First-principles data

orthorhombic CsCoFeSe₃ (Ama2)
functional: r2SCAN+rVV10
net moment: 0.00 μB per atom

HgTi2N2Cl4 (C2/c)
functional: r2SCAN+rVV10
density: 4.19 g/cm³
energy above competing phases: 40 meV/atom
cohesive energy: 4.34 eV/atom

monoclinic Th₄Ni₃Rh (P2₁/m)
functional: GGA-PBEsol
energy of formation: -0.52 eV per atom

PuIr2 (Fd-3m)
functional: r²SCAN
energy of formation: -0.70 eV per atom
measured: formation enthalpy -195 kJ/mol (298 K, Knudsen effusion mass spectrometry)

monoclinic Nb₆O₁₂I₇ (C2/m)
functional: r²SCAN
energy of formation: -2.10 eV per atom

hexagonal ScMgTl (P6₃/mmc)
functional: r²SCAN
bulk modulus: 62 GPa

tetragonal Na₂PdH₄ (P4/mmm)
functional: r2SCANh
energy of formation: -0.34 eV per atom

BaCO3 (I41)
functional: HSE
volume: 15.2 Å³ per atom
measured: BaCO3 (Pnma): volume 15.22 Å³/atom (diffraction)

WOs (Pnma)
functional: GGA-PBE
calculated band gap: 0.00 eV
measured: WOs (phase not stated): band gap 0 eV (a metal, no gap)

cubic tetracobalt nitride (Pm3̄m)
functional: GGA-PBE
volume: 10.3 Å³ per atom

KBaRuO4 (P4/nmm), double counting: following, kelvin: 600
functional: PBEsol+DMFT at 600 K, paramagnetic
gap of the paramagnet by DMFT: 0.0 eV
paramagnet's largest lasting local moment along one axis by DMFT: 2.0 μB
largest instantaneous local moment along one axis by DMFT: 2.41 μB

RbRuP (P4/nmm)
functional: rev-vdW-DF2
net moment: 0.00 μB per atom

tetragonal Nb₃Br₇ (I4/mmm)
functional: HSE
calculated least direct gap: 0.54 eV

monoclinic Cu₂TaPN₄ (Pc)
functional: HSE
calculated least direct gap: 2.76 eV

Eu3GeS4Br2 (R3)
functional: r2SCAN+rVV10
volume: 28.3 Å³ per atom

orthorhombic Sc₂Mn₃Rh (Cmcm)
functional: r²SCAN
volume: 16.5 Å³ per atom

HgIn2Te2 (C2/m)
functional: r2SCAN+rVV10
calculated band gap: 0.19 eV

rhombohedral PbZnF₆ (R3̄)
functional: r²SCAN
volume: 13.8 Å³ per atom
measured: volume 13.86 Å³/atom (diffraction)

orthorhombic LaCrC₂ (Amm2)
functional: r²SCAN
lead of parallel spins over the best other order: -31 meV per magnetic atom

monoclinic BiOsO₄ (P2/c)
functional: r²SCAN
volume: 13.0 Å³ per atom

trigonal Ti₂PoO₆ (P3̄1m)
functional: r2SCAN+rVV10
density: 6.27 g/cm³
energy above competing phases: 3 meV/atom
cohesive energy: 5.90 eV/atom

cubic MnVO₃ (Im3̄)
functional: r²SCAN
density: 5.14 g/cm³
energy above competing phases: 43 meV/atom
cohesive energy: 5.64 eV/atom
states at Fermi level: 0.49 per eV per atom

tetragonal VMn₂ (I4/mmm)
functional: r²SCAN
largest atomic moment: 3.42 μB
magnetisation: 0.00 T
size of the spin polarisation at Fermi level: 0.0 %

hexagonal La₂ScAl₃ (P6₃/mmc)
functional: r²SCAN
volume: 24.4 Å³ per atom